Formula & Symmetry & System & experiment & Method & Remark & Result \\
\hline
tetragonal NaInO & P4/mmm, #123 & +1.2% biaxial strain in the (001) plane & - & PBEsol & - & lattice constant a 3.387 Å; lattice constant c 4.421 Å; density 5.034 g/cm³; mean distance to the nearest neighbour 2.272 Å; shortest distance from O to its first shell of neighbours 2.211 Å; longest distance from O to its first shell of neighbours 2.395 Å \\
hexagonal WHfN₂ & P-6m2, #187 & +2.4% biaxial strain in the (0001) plane & - & r2SCAN & - & density of states within about 0.2 eV of the Fermi level 0.322 states/eV per atom; mean Fermi velocity 2.938 10⁵ m/s; energy relative to the unstrained cell 22.14 meV/atom; mean in-plane stress, positive in tension 13.20 GPa \\
ZrTi3O8 & P2 & +1.6% uniaxial strain along [001] & - & r2SCAN & - & lattice constant a 4.633 Å; lattice constant b 5.551 Å; lattice constant c 5.057 Å; density 4.633 g/cm³; mean distance to the nearest neighbour 1.895 Å; shortest distance from O to its first shell of neighbours 1.865 Å \\
Y2InGaO6 & P-6m2 & on the lattice of Sc2InGaO6 & - & PBE & - & calculated band gap 2.78 eV \\
beta-GaSe & - & +2.4% biaxial strain in the (0001) plane & unstrained GaSe (hexagonal, P63/mmc): hole mass 0.8 m_e (in the basal plane) & PBE+D3(BJ) & - & hole mass (harmonic mean over directions) 0.114 m_e; energy relative to the unstrained cell 8.769 meV/atom; mean in-plane stress, positive in tension 2.416 GPa \\
Si2CGe & P-4m2 & - & - & PBE & - & density of states within about 0.2 eV of the Fermi level 0.207 states/eV per atom; mean Fermi velocity 4.934 10⁵ m/s \\
tetragonal Ti₁₁MgSi₈ & P4/m, #83 & - & - & WC & - & calculated band gap 0.00 eV \\
tetragonal AlAsO₄ & I-4, #82 & on the lattice of AlPO4 & - & HSE06@PBE & - & calculated band gap 6.42 eV \\
tetragonal Y₂Ba₃O₆ & I4/mmm, #139 & - & - & LDA & - & calculated band gap 2.53 eV \\
hexagonal Al₅Mo & P6₃22, #182 & +2% uniaxial strain along [0001] & - & PET-OMat-S (machine-learned potential) & - & energy relative to the unstrained cell 4.669 meV/atom; uniaxial stress, positive in tension 4.991 GPa \\
B31 NiSi & - & - & volume 12.10 Å³/atom (diffraction) & LDA & - & volume 11.6 Å³/atom \\
rhombohedral FeNi & R-3m, #166 & +0.8% biaxial strain in the (0001) plane & unstrained FeNi (tetrataenite, P4/mmm): density 8.28 g/cm³ & PBE & - & lattice constant a 2.536 Å; lattice constant c 12.34 Å; density 8.301 g/cm³; mean distance to the nearest neighbour 2.525 Å; shortest distance from Fe to its first shell of neighbours 2.525 Å; longest distance from Fe to its first shell of neighbours 2.536 Å \\
orthorhombic Cd₂Ni₃Co₃N₂ & Pmmm, #47 & +4.5% uniaxial strain along [100] & - & PBE & - & density of states within about 0.2 eV of the Fermi level 0.857 states/eV per atom; spin polarisation near the Fermi level -53.62 %; largest spin moment on one atom 1.141 μB \\
hexagonal VHfS₄ & P-6m2, #187 & +1.6% biaxial strain in the (0001) plane & - & LDA & - & density of states within about 0.2 eV of the Fermi level 0.441 states/eV per atom; spin polarisation near the Fermi level -51.32 %; largest spin moment on one atom 0.623 μB \\
monoclinic PtIrSi₂ & P2₁/m, #11 & +1.5% biaxial strain in the (010) plane, other dimensions held & - & PBEsol & - & density of states within about 0.2 eV of the Fermi level 0.141 states/eV per atom; energy relative to the unstrained cell 10.29 meV/atom; mean in-plane stress, positive in tension 7.340 GPa \\
WMoSe6 & P4mm & - & - & rSCAN & doubtful & density of states within about 0.2 eV of the Fermi level 0.286 states/eV per atom \\